Crystal & Symmetry & System & Functional & Remark & Result & lab value \\
\hline
(001) cubic Cd1 O1 surface & Fm-3m, cubic & 18.8 Å thick & DFT (PBEsol) & - & DOS within ~0.2 eV of E$_{F}$ 0.212 states/eV per atom & - \\
monoclinic Nb4 P4 S1 Se3 & C2, monoclinic & - & SevenNet-0 (machine-learned potential) & - & Hill-averaged shear modulus G$_{H}$ 39.16 GPa; VRH Young's modulus 105.4 GPa; highest zone-center phonon frequency of the computed cell 413.4 cm-1; ΔE$_{mix}$ vs. Immm NbPSe and Immm NbPS 5.635 meV per atom; polycrystalline Poisson's ratio ν (Hill average) 0.345; longitudinal wave velocity of the polycrystalline aggregate 5.292 km s⁻¹ & - \\
CuPt-ordered Ga2PAs & R3m & (11-20) surface, 5.8 Å film & DFT (LDA) & doubtful: the gap is so narrow that the bands may be crossed or inverted & theoretical bandgap energy 0.1 eV & bulk Ga2PAs (alloy, F-43m): band gap = 2.0 eV (300 K) \\
rhombohedral Bi2 Te3 & R-3m, rhombohedral & - & PBEsol0 & - & theoretical direct band gap 1.071 eV & smallest direct gap = 0.18 eV \\